PBE gives orthorhombic TaNb₃N₄ (space group #25) (-3% equibiaxial strain in (001)) a volume of 10.3 Å³ per atom.
PBEsol predicts that NbVN2 (space group Pmm2) (+1.5% biaxial strain in the (001) plane) has a volume of 9.8 Å³ per atom.
PBE predicts that B2 ruthenium aluminide (space group #221) has a volume of 13.6 Å³ per atom. Measurements on it find a volume of 13.39 Å³/atom (diffraction).
PBEsol gives rhombohedral NaTiNBr (space group #160) (-1.5% equibiaxial strain in (0001)) a strain normal to the (0001) plane of 0.706 %.
PET-OMat-S (machine-learned potential) predicts that orthorhombic ZrFePd (space group #74) has a volume of 16.3 Å³ per atom.
r2SCAN predicts that rhombohedral PbTiCSe (space group #160) (+1.5% equibiaxial strain in (0001)) has a theoretical band gap of 0.50 eV.
PET-OMAD-S+D3(BJ) (machine-learned potential) gives ε-indium monoselenide ((0001) in-plane biaxial strain of +2%, no out-of-plane cell relaxation) an energy relative to the unstrained cell of 6.426 meV/atom and a mean in-plane stress, positive in tension of 1.749 GPa.
PBEsol+D3(BJ) predicts that AsGaSe2Te (space group R3m) has a formation energy of -0.19 eV per atom.
LDA predicts that ScInGaN3 (space group C2/m) has a volume of 10.9 Å³ per atom.
rev-vdW-DF2 gives orthorhombic Mo₃ReS₈ (space group #25) ((010) in-plane biaxial strain of -3%, no out-of-plane cell relaxation) a theoretical band gap of 0.00 eV.
PBE gives orthorhombic Zn₄S₂SeTe (space group #25) ((010) in-plane biaxial strain of -3%, no out-of-plane cell relaxation) a theoretical band gap of 1.30 eV.
PBE gives InGaCuO4 (space group R3m) (+1.5% uniaxial strain along [11-20]) a volume of 12.1 Å³ per atom.
r2SCAN+D3(BJ)-ATM predicts that LiNbS3 (space group R3c) (-4.5% biaxial strain in the (0001) plane, other dimensions held) has a hole mass (harmonic mean over directions) of 0.563 m_e, an energy relative to the unstrained cell of 33.57 meV/atom and a mean in-plane stress, positive in tension of -6.933 GPa.
PBEsol predicts that ZrP2 (space group Pnma) (-1.5% uniaxial strain along [010]) has a longest distance from P to its first shell of neighbours of 2.793 Å and a mean transverse strain of 0.354 %.
r2SCAN predicts that trigonal Y₃ScO₆ (space group #156) has a theoretical smallest direct gap of 4.667 eV.
PBE gives Mg2SiO4 (space group Fd-3m) (+5.4% shear strain between [001] and [110]) a hole mass (harmonic mean over directions) of 2.032 m_e, an energy relative to the unstrained cell of 11.05 meV/atom and a shear stress of 6.748 GPa.
CHGNet 0.3.0 (machine-learned potential) gives monoclinic CdZnW₂O₈ (space group #3) (-0.8% [001] uniaxial strain) a volume of 12.4 Å³ per atom.
GLLB-SC gives tetragonal CdPbO₂ (space group #99) (under 3 GPa pressure) (remark: doubtful) an electron effective mass of 0.72 electron masses.
PBEsol+D3(BJ) gives rhombohedral In₂SeS (space group #160) a lowest optical phonon at the zone centre (negative if imaginary) of 41.55 cm⁻¹.
GFN1-xTB (tight binding) gives HfSi4C5 (space group Cm) (remark: doubtful) an electron effective mass of 1.03 electron masses.
r2SCAN predicts that Ni3TeO6 (space group R3) (-3% biaxial strain in the (0001) plane, other dimensions held) has a magnetic moment of 0.20 μB per atom.
PBEsol predicts that trigonal NaLi₅Bi₂ (space group #156) (at the lattice parameters of NaLi₅Sb₂) has a bulk modulus of 31 GPa.
LDA predicts that a freestanding sheet of Sc₂Sb₂SeS₃Te₂ (remark: doubtful) has an electron affinity of 4.96 eV.
PBEsol predicts that GaBNP (space group P3m1) has an elastic constant C33 of 440.5 GPa, an elastic constant C44 of 85.11 GPa, a Poisson's ratio (Hill average) of 0.210, a Vickers hardness (empirical estimate) of 18.10 GPa, a longitudinal speed of sound in a polycrystal of 8.566 km/s and a transverse speed of sound in a polycrystal of 5.189 km/s.